Computed values

In experiments on P2SrZn2 (P-3m1), the smallest direct gap is 1.89 eV (powder, diffuse reflectance). Within PBEsol+SOC, P2SrZn2 (I4/mmm) (remark: doubtful: the gap is so narrow that the bands may be crossed or inverted) is found to have a theoretical smallest direct gap of 0.558 eV.
Cu2InSr2 (Immm) was studied in PBEsol, where its lowest optical phonon at the zone centre (negative if imaginary) equals 90.43 cm⁻¹, its electron-phonon coupling constant λ equals 0.348 and its electrons' mean free path at 300 K equals 6.588 nm.
Within LDA, GePbTe4 (I422) (+1% biaxial strain in the (001) plane) (remark: without LO-TO splitting) is found to have a highest zone-center phonon frequency of 162 cm-1.
zinc selenide (R3m) (-1% biaxial strain in the (0001) plane) was studied in PBEsol, where its lowest optical phonon at the zone centre (negative if imaginary) equals 42.20 cm⁻¹.